* hexagonal NbTa₂ZrN₄ [P-6m2], neutral hydrogen at an interstitial site (Hᵢ), vs. pure elements, 32 atoms/cell: MS-B86bl (remark: doubtful: it includes the strain energy of another functional's geometry) formation enthalpy 0.87 eV
* tetragonal Ga₃PtMg [I4mm], lithium-for-magnesium substitution (Li_Mg), dopant: Li, 11.1%: MS-PBEl density of electronic states g(E) within roughly 0.4 eV on either side of the Fermi level 0.331 states/eV per atom
* tetragonal AlZn₇Sr₂ [P-4m2]: DFT-LDA density of electronic states g(E) within roughly 0.4 eV on either side of the Fermi level 0.464 states/eV per atom
* hexagonal Ga₂Mg [P6₃/mmc]: r2SCAN meta-GGA atomic volume 18.4 Å3/atom; vs experimental value: volume = 19.01 Å³/atom (diffraction)
* Ru2InSn [P4/mmm]: r2SCAN meta-GGA a-axis lattice constant 3.195 angstrom, lattice parameter c 6.413 angstrom
* monoclinic NbV₂TiO₈ [Pm]: AM05 (remark: doubtful: it includes the strain energy of another functional's geometry) ΔHf -2.51 eV atom⁻¹
* rhombohedral Al₆InSb₇ [R3m], mercury-for-indium substitution (Hg_In), 1-in-4 replacement: DFT-LDA (remark: doubtful) total spin moment per cell 0.399 Bohr magnetons, largest on-site spin moment 0.039 Bohr magnetons
* tetragonal Sn₄Ir₃RhBa₂ [P-4m2]: HSE06 hybrid DFT density of electronic states g(E) within roughly 0.4 eV on either side of the Fermi level 0.506 states/eV per atom
* tetragonal MnVZr₂Ge₂ [P-4m2]: PET-OMat-S (machine-learned potential) (remark: without LO-TO splitting) maximum zone-center phonon frequency (no LO-TO splitting) 317 cm⁻¹
* Ag2In [Cmcm]: PET-OMat-S (machine-learned potential) atomic volume 19.6 Å3/atom
* RuIr3Co, (001) film, about 10 Å thick (on the ordered crystal's own axes), with Cu for the outermost Ir: DFT-LDA net magnetic moment μ 0.26 Bohr magnetons per atom
* orthorhombic Cu₂AgAsSe₂S₂ [Fmm2]: r2SCAN meta-GGA a-axis lattice constant 8.012 angstrom, b-axis lattice constant 7.999 angstrom, lattice parameter c 10.49 angstrom, calculated density 5.253 g/cm³, average nearest-neighbour interatomic distance 2.330 angstrom, mean bond length at the S site for 4-fold coordination 2.341 angstrom
* (100)-oriented tetragonal Ir₂Zr₂La surface [I4/mmm], 9.0 Å thick: optB88-vdW work function Φ 3.84 eV
* tetragonal NiCo₄Si₁₀ [I4/mmm]: PBEsol+DMFT maximum PM-phase persistent d-shell moment 0.024 Bohr magnetons, max. instantaneous d moment 1.273 Bohr magnetons
* trigonal AlCuCa [P31m], gallium-for-aluminum substitution (Ga_Al), 1-in-9 replacement: r2SCAN meta-GGA density of electronic states g(E) within roughly 0.4 eV on either side of the Fermi level 0.495 states/eV per atom
* monoclinic Al₇Co₂Fe₂ [C2/m]: MS1 net magnetic moment μ 0.27 Bohr magnetons per atom
* orthorhombic Mo₃TaSe₇Cl [Amm2], pair in the close arrangement: HSE06+D3(BJ) (remark: doubtful: it includes the strain energy of another functional's geometry) pairwise interaction energy ΔE_int (positive = repulsive) 0.562 eV
* orthorhombic AlCoNb [Amm2], neutral cobalt vacancy (V_Co) (site 1 of 3), cell size N_atoms = 36: r2SCAN meta-GGA density of electronic states g(E) within roughly 0.4 eV on either side of the Fermi level 0.903 states/eV per atom
* rhombohedral Sc₂AsS [R-3m]: r2SCAN meta-GGA ΔHf -1.90 eV atom⁻¹
* monoclinic In₄Nb₃Hf₅ [Cm]: HSE06 hybrid DFT atomic volume 20.7 Å3/atom
* (110)-oriented monoclinic MoCsO₃ surface [P2₁/m], 8.0 Å thick: BLYP net magnetic moment μ 0.20 Bohr magnetons per atom
* tetragonal Ga₄Rh₃IrLa₂ [P-4m2], neutral gallium vacancy (V_Ga) (next to 1 Ga, 2 Ir and 2 Rh), cell size N_atoms = 30: HSE06 hybrid DFT density of electronic states g(E) within roughly 0.4 eV on either side of the Fermi level 0.404 states/eV per atom
* hexagonal Al₆Pt₄Ca [P-6m2], indium-for-aluminum substitution (In_Al) (5-fold site), 1-in-18 replacement: r2SCAN meta-GGA a-axis lattice constant 7.280 angstrom, lattice parameter c 4.059 angstrom, avg. dopant–NN distance (5 neighbors) 2.703 angstrom, atomic volume change ΔΩ/Ω0 1.436 %
* orthorhombic lithium metatantalate [Cmcm], bromine-for-oxygen substitution (Br_O) (next to 2 Li and 1 Ta), 1-in-18 replacement: DFT (PBEsol) total spin moment per cell 1 Bohr magnetons, largest on-site spin moment 0.302 Bohr magnetons
* tetragonal Ga₄PAs₂Sb [P-42m], germanium-for-arsenic substitution (Ge_As), 1-in-8 replacement: r2SCAN meta-GGA calculated largest gap near EF 0.464 eV, calculated HOMO-LUMO energy gap ΔEHL 0.000 eV
* (100)-oriented tetragonal IrYSi₃ surface [I4mm], 4.2 Å thick: MS-PBEl (remark: doubtful: it includes the strain energy of another functional's geometry) E_surf 1.40 J m-2
* Ba2BiTaO6 [R-3], As substituting for Ta, 1 in 4: HSE06 hybrid DFT calculated largest gap near EF 1.661 eV, calculated HOMO-LUMO energy gap ΔEHL 1.661 eV; vs experimental value: Ba2BiTaO6 (R-3): band gap = 3.2 eV (film, 40 nm, optical absorption)
* (11-20)-oriented monoclinic HgP₂ surface [Cm], 8.3 Å thick: r2SCAN+SOC (remark: doubtful) work function Φ 4.81 eV
* hexagonal MoTiSi [P-62m]: r2SCAN meta-GGA calculated VBM–CBM gap 0.00 eV
* (100)-oriented tetragonal CuAgSr surface [I-4m2], 4.3 Å thick: HSE06 hybrid DFT (remark: doubtful: it includes the strain energy of another functional's geometry) E_surf 0.71 J m-2
* GaNi₃Mn, film, in (110) orientation,, thickness ≈ 8 Å, indices referred to the ordered cell, Pd substituted for the outermost Ni: HISS (remark: doubtful) work function Φ 4.42 eV
* orthorhombic VNi₂P₃ [Pmc2₁]: HSE06 hybrid DFT calculated VBM–CBM gap 0.00 eV